Computed values

DFT-PBEsol gives Mo2Ru (space group I4/mmm) a DOS within ~0.2 eV of EF of 1.246 states/eV per atom, a Fermi velocity averaged over the Fermi surface of 4.064 10⁵ m/s, a free-carrier plasma energy averaged over all directions of 7.437 eV, an intraband plasma frequency ωp (E ∥ ab) of 7.720 eV, a Drude ħω_p (c-axis component) of 6.834 eV and an orientationally averaged ρλ figure of merit of 4.891 10⁻¹⁶ Ω m². BEEF-vdW predicts that ordered CdS0.2Se0.8 (space group #139) has a DOS within ~0.2 eV of EF of 0.291 states/eV per atom. mBEEF gives ZnPt3Ca2 (space group #166) a DOS within ~0.2 eV of EF of 0.306 states/eV per atom. DFT-r2SCAN gives AlCu2Mn Heusler alloy a DOS within ~0.2 eV of EF of 0.312 states/eV per atom, a Fermi velocity averaged over the Fermi surface of 8.379 10⁵ m/s, a spin polarisation near the Fermi level of -10.33 % and a max. atomic spin moment ms of 3.863 μB. Experiment gives it an ordered moment of 4 μB (Heusler, for Mn). DFT-r2SCAN gives Co3FeCa2Si2P2 (space group #5) (+2.4% biaxial strain in the (001) plane, other dimensions held) a DOS within ~0.2 eV of EF of 0.450 states/eV per atom, an E(ε) − E(0) of 13.42 meV per atom and a half-trace of the in-plane stress tensor (compression negative) of 5.776 GPa. HSE12s predicts that ordered Ga0.25In0.75As (space group #164) has a DOS within ~0.2 eV of EF of 0.308 states/eV per atom. SCAN+rVV10 gives Al2Ga2N3As (space group P3m1) (remark: doubtful: the cell isn't fully relaxed) a DOS within ~0.2 eV of EF of 0.108 states/eV per atom. OFR2 predicts that Hf3ZrCN3 (space group Pm-3m) has a DOS within ~0.2 eV of EF of 0.275 states/eV per atom. vdW-DF-cx predicts that ZnIr2Sr (space group #166) has a DOS within ~0.2 eV of EF of 0.820 states/eV per atom and a Fermi velocity averaged over the Fermi surface of 2.533 10⁵ m/s. LDA (VWN) predicts that CuAuZn4 (space group #123) has a DOS within ~0.2 eV of EF of 0.254 states/eV per atom. DFT-PBEsol predicts that In2PdIrMg4 (space group #187) (on the lattice of Mg4IrNiIn2) has a DOS within ~0.2 eV of EF of 0.487 states/eV per atom. DFT-r2SCAN gives AgZnTa (space group #129) (on the lattice of TaAuAg) a DOS within ~0.2 eV of EF of 0.563 states/eV per atom, a free-carrier plasma energy averaged over all directions of 4.924 eV, an intraband plasma frequency ωp (E ∥ ab) of 5.534 eV, a Drude ħω_p (c-axis component) of 3.389 eV, an orientationally averaged ρλ figure of merit of 11.87 10⁻¹⁶ Ω m² and an in-plane ρλ product of 9.641 10⁻¹⁶ Ω m². DFT-r2SCAN predicts that ordered Pb2Ge1.5Si1.5 (space group #44) has a DOS within ~0.2 eV of EF of 0.123 states/eV per atom. mBEEF gives GaZnPdRu (space group #216) a DOS within ~0.2 eV of EF of 0.309 states/eV per atom and a Fermi velocity averaged over the Fermi surface of 7.106 10⁵ m/s. DFT-PBEsol gives MgCeSn (space group I4/mmm) (+1% biaxial strain in the (100) plane) a DOS within ~0.2 eV of EF of 2.863 states/eV per atom, a spin polarisation near the Fermi level of 76.53 %, a max. atomic spin moment ms of 0.770 μB, an E(ε) − E(0) of 1.674 meV per atom and a half-trace of the in-plane stress tensor (compression negative) of 0.979 GPa. Experimentally, unstrained MgCeSn (Pnma) has an ordered moment of 1.45 μB (for Ce, 2 K, neutron powder diffraction). DFT-HSE06 gives VCuAl (space group I4mm) a DOS within ~0.2 eV of EF of 0.388 states/eV per atom and a Fermi velocity averaged over the Fermi surface of 4.576 10⁵ m/s.